compound, symmetry, system, theory, result, lab value
ruthenium boride Ru2B, No. 136, (1 0 1) surface plane, r2SCAN, specific surface energy 1.62 J/m², -
cesium lithium sulfide CsLiS, No. 129, -, r2SCAN, total magnetic moment per atom 0.00 Bohr magnetons per atom, -
sodium tantalum selenide NaTaSe2, No. 194, -, HSE06, theoretical bandgap energy 0.91 eV, -
orthorhombic SrCuO2, -, -, HSE06, highest Γ-point phonon frequency without LO–TO splitting (HSE06) 576 cm-1; Raman scattering efficiency of the strongest peak above 50 cm⁻¹ (HSE06) 98.9 10⁻⁹ per cm and steradian; HSE06 Raman efficiency summed over all non-longitudinal modes above 50 cm⁻¹ 276.9 10⁻⁹ per cm and steradian; fraction of the total integrated Raman intensity in the strongest peak (HSE06) 36 %, "highest zone-centre phonon = 580 cm⁻¹ (single crystal, polarized far-infrared reflectivity fit)"
intermetallic PdAu3Be4, No. 146, -, r2SCAN, heat of formation -0.22 eV atom⁻¹, -
pyrite-type manganese diselenide, No. 205, -, r2SCAN, heat of formation -0.63 eV atom⁻¹, "formation enthalpy = -180.5 kJ/mol (single crystal, 298.15 K, recalculated from 630-760 K with estimated heat capacity, emf)"
defect chalcopyrite CdGa2Te4, I-4, start: r²SCAN, G0W0@r²SCAN, "min. Eg^dir (G0W0, r2SCAN start) 2.28 eV; direct QP gap minus fundamental QP gap (G_0W_0 from r2SCAN) 0.00 eV", -
Cs2ZnSnS4, C2/c, temperature: 300, r²SCAN+rVV10, c-axis lattice thermal conductivity at 300 K from the Boltzmann transport equation with r2SCAN 0.48 W/(m·K), -
intermetallic Nb2IrAl3, No. 194, -, PBEsol, density ρ 8.32 g/cc; formation energy with respect to competing phases -34 meV/atom; DOS(EF) 0.53 per eV per atom, -
tantalum nitride Ta3N4, No. 139, -, r²SCAN+rVV10, volume per atom 11.1 Å³/atom, -
intermetallic Ta6MnFe17Ga8, No. 107, -, r2SCAN, heat of formation -0.12 eV atom⁻¹, -
lithium aluminum carbide LiAlC, No. 216, carriers: electrons, "full matrix elements in PBEsol, on HSE06's bands", electron mobility μe (full matrix elements) 1100 cm2/V·s, -
LiNbO2 (lithium niobite), No. 194, (0001) surface plane, r²SCAN+rVV10, ionization potential (IP) 1.49 eV, -
Hf3CN, R-3, (11-26) surface, r2SCAN, specific surface energy 2.26 J/m², -
BaGa(BO3)F2, No. 176, -, r²SCAN+rVV10, density ρ 5.17 g/cc; formation energy with respect to competing phases -20 meV/atom; atomization energy per atom 5.81 eV atom⁻¹, -
BiCdO2Cl, No. 62, -, HSE06+D3, theoretical smallest valence-to-conduction band separation at the same k-point 3.66 eV; density ρ 6.49 g/cc; formation energy with respect to competing phases 30 meV/atom, -
Ag2Cu4Ta2TeSe7, Pm, -, r²SCAN+rVV10, total magnetic moment per atom 0.00 Bohr magnetons per atom, -
Zn3In2As2Se2S, No. 44, -, r2SCAN, total magnetic moment per atom 0.00 Bohr magnetons per atom, -
intermetallic Ir5Sn6Bi, No. 107, -, "phonons alone in r²SCAN, at 300 K", mean free path of conduction electrons at 300 K with the r2SCAN meta-GGA 14.2 nm, -
CuCdO2, P4/mmm, -, r²SCAN+U, heat of formation -0.94 eV atom⁻¹, -
BeAl2S4, I-4, -, r2SCAN, B0 60 GPa, -
lithium calcium nitride LiCaN, No. 62, -, Boltzmann equation in the hybrid HSE06, "wave-like tunneling fraction of κL at 300 K from the Boltzmann transport equation with HSE06 4.50 %; HSE06 Boltzmann-transport lattice thermal conductivity anisotropy (highest/lowest direction) at 300 K 1.79; lattice thermal conductivity along the least conductive direction at 300 K (BTE, HSE06) 6.84 W/(m·K); HSE06-BTE average phonon linewidth normalized by frequency at 300 K 1.97 %; average lattice thermal conductivity at 300 K (HSE06) 9.16 W/(m·K)", -
scandium titanium nitride Sc4TiN4, No. 87, -, r2SCAN, theoretical bandgap energy 0.00 eV, -
TiTa2O6, P42/mnm, -, r²SCAN+U, modulus of elasticity in shear 89 GPa; elastic modulus 233 GPa, -
osmium platinum phosphide OsPtP4, No. 4, element: Pt, harmonic phonons in HSE06 (as a correction to r²SCAN's), HSE06 rms displacement of Pt along one axis at 0 K 0.0251 Å; HSE06 rms displacement of Pt along one axis at 298 K 0.048 Å, -
TiGe2O6, No. 162, -, r2SCAN, volume per atom 9.6 Å³/atom, -
strontium iridium oxide SrIrO4, No. 8, (0 1 0) surface plane, r2SCAN, specific surface energy 0.35 J/m², -
gallium zirconium niobium oxide GaZrNbO6, No. 82, -, r2SCAN, density ρ 5.60 g/cc; formation energy with respect to competing phases 61 meV/atom; atomization energy per atom 6.45 eV atom⁻¹, -
SiPF7(11-20) surface, No. 160, -, r²SCAN+rVV10, specific surface energy 0.07 J/m², -
Cu7S3Cl4, P3m1, -, r2SCAN, width of the transparency window above the lowest plasmon 0.48 eV; width of the photon-energy range with indefinite permittivity 0.01 eV; metric chroma (C*) 2; lightness index L* 30; a* (CIE 1976 L*a*b*) 0.00; CIELAB b* -1, -
TaBP2O9, No. 13, temperature: 300, r2SCAN, c-axis lattice thermal conductivity at 300 K from the Boltzmann transport equation with r2SCAN 10.90 W/(m·K), -
(NO2)B2F7, No. 5, -, HSE06, theoretical smallest valence-to-conduction band separation at the same k-point 6.22 eV, -